{"formula": "MnP-type tungsten monophosphide", "case": "under biaxial strain of -1% in the (010) plane", "xc": "HSE", "computed E_gap [eV]": 0.00, "observed": "unstrained WP (Pnma): band gap = 0 eV (a metal, no gap)"}
{"formula": "Ba2SrHf2O7", "sg": "I4/mmm", "xc": "rev-vdW-DF2", "electron effective mass m* [m_0]": 0.51}
{"formula": "Ti2Rh2Co3Ni", "sg": "Fmmm", "xc": "r²SCAN", "lowest zone-center optical phonon frequency (negative if imaginary) [cm-1]": 109.9}
{"formula": "SrCa2SSe2", "sg": "Immm", "case": "-3.6% biaxial strain in the (001) plane", "xc": "r²SCAN", "V/N [Å³ per atom]": 25.3}
{"formula": "MgIn2P2", "sg": "P63/mmc", "xc": "r²SCAN", "crystal density [g/cm^3]": 4.595, "avg. NN distance r_NN [Å]": 2.637, "a-axis length [Å]": 3.937, "length of lattice vector c [Å]": 17.00, "mean bond length between the Mg site and its 6 nearest neighbours [Å]": 2.767}
{"formula": "LiSrP", "sg": "P-6m2", "case": "under biaxial strain of +2.4% in the (11-20) plane", "xc": "SG4", "lowest zone-center optical phonon frequency (negative if imaginary) [cm-1]": 114.4}
{"formula": "Ba2Ca2P2O", "sg": "I4/mmm", "xc": "PET-OMAD-S (machine-learned potential)", "Hill shear modulus [GPa]": 31.07, "aggregate Young's modulus Y (VRH) [GPa]": 77.11, "elastic constant C11 [GPa]": 104.7, "elastic constant C12 [GPa]": 35.76, "elastic constant C13 [GPa]": 20.94, "elastic constant C33 [GPa]": 86.75}
{"formula": "NaBaTi2O6", "sg": "P4/mmm", "xc": "SevenNet-0 (machine-learned potential)", "Hill shear modulus [GPa]": 73.83, "aggregate Young's modulus Y (VRH) [GPa]": 191.3, "elastic constant C11 [GPa]": 258.8, "elastic constant C12 [GPa]": 109.6, "elastic constant C13 [GPa]": 100.8, "elastic constant C33 [GPa]": 262.8}
{"formula": "BaPt2Zn2", "sg": "I4/mmm", "case": "shear strain of +3.38% between the [100] and [001] directions", "xc": "PET-OMAD-S (machine-learned potential)", "remark": "without LO-TO splitting", "highest-frequency Γ mode without LO–TO splitting [cm-1]": 179}
{"formula": "ZrNbMo", "sg": "P3m1", "xc": "PET-OMAD-S (machine-learned potential)", "incompressibility [GPa]": 145}
{"formula": "HfVZnGa", "sg": "F222", "xc": "GGA-PBEsol", "computed E_gap [eV]": 0.00}
{"formula": "gallium orthoniobate", "sg": "F-43m", "xc": "GGA-PBEsol", "Hill shear modulus [GPa]": 17.07, "aggregate Young's modulus Y (VRH) [GPa]": 48.22, "elastic constant C11 [GPa]": 105.6, "elastic constant C12 [GPa]": 84.32, "elastic constant C44 [GPa]": 23.45}